| crystal | symmetry | lab value | functional | formation energy from the elements [eV atom⁻¹] |
|---|---|---|---|---|
| BaYMnSe4 | No. 2 | - | r2SCAN+rVV10 | -1.70 |
| CoP4O12 | No. 2 | - | r2SCAN+U | -2.02 |
| VFeRuAl | No. 216 | - | DFT (r2SCAN) | -0.47 |
| TiO2 | No. 62 | TiO2 (rutile, P42/mnm): formation enthalpy -912 kJ/mol (298 K) | DFT (r2SCAN) | -3.26 |
| Rb3SbO3Se | R3c | - | r2SCAN+rVV10 | -1.53 |
| MgAu5Sb | P4/mmm | - | DFT (r2SCAN) | -0.18 |
| C10H24Cl3CuN | No. 2 | - | r2SCAN+rVV10 | -0.28 |
| SrPd3Al5 | No. 63 | - | DFT (r2SCAN) | -0.71 |
| C26H20CoN10S2 | No. 12 | - | r2SCAN+rVV10 | 0.03 |
| Fe5Al3 | No. 229 | - | DFT (r2SCAN) | -0.13 |
| LiTlUS3 | Cmcm | - | DFT (r2SCAN) | -1.43 |
| Na2HgThS4 | No. 10 | - | DFT (r2SCAN) | -1.43 |
| Rb2PbO3 | No. 62 | - | DFT (r2SCAN) | -1.35 |
| Sr2Cu2Si | No. 15 | - | DFT (r2SCAN) | -0.22 |
| MgNi6In6 | No. 71 | - | DFT (r2SCAN) | -0.15 |
| Y3PdPt2InSn2 | No. 38 | - | DFT (r2SCAN) | -1.11 |
| Li2CePuF8 | I-4 | - | r2SCAN+U | -3.92 |
| Rh4PtGa | No. 65 | - | DFT (r2SCAN) | -0.23 |
| Zr2Ga2Al | P4/mbm | - | DFT (r2SCAN) | -0.64 |
| C22H40N6NiO2 | No. 2 | - | r2SCAN+rVV10 | -0.21 |
| AuPa(PO4)2 | No. 12 | - | DFT (r2SCAN) | -2.48 |
| RaPbI4 | No. 12 | - | r2SCAN+rVV10 | -1.31 |
| Hf3Cu2Zn9 | No. 71 | - | DFT (r2SCAN) | -0.20 |
| K2PtF6 | No. 164 | formation enthalpy -2055 kJ/mol (at 298 K, by solution calorimetry) | DFT (r2SCAN) | -2.38 |
| La3Fe2Ga3 | No. 12 | - | DFT (r2SCAN) | -0.35 |
| K2LiGa3F12 | No. 166 | - | DFT (r2SCAN) | -3.00 |
| Ni2InP | No. 59 | - | DFT (r2SCAN) | -0.42 |
| YbCmTe3 | No. 63 | - | r2SCAN+rVV10 | -1.49 |
| C16H36Cu2F12N6O4P2 | No. 2 | - | r2SCAN+rVV10 | -0.77 |
| Sc5Co2Pd | I4/mcm | - | DFT (r2SCAN) | -0.34 |
| La2ZnIn8 | No. 123 | - | DFT (r2SCAN) | -0.42 |
| Tl3VBr7 | No. 5 | - | r2SCAN+U+rVV10 | -0.87 |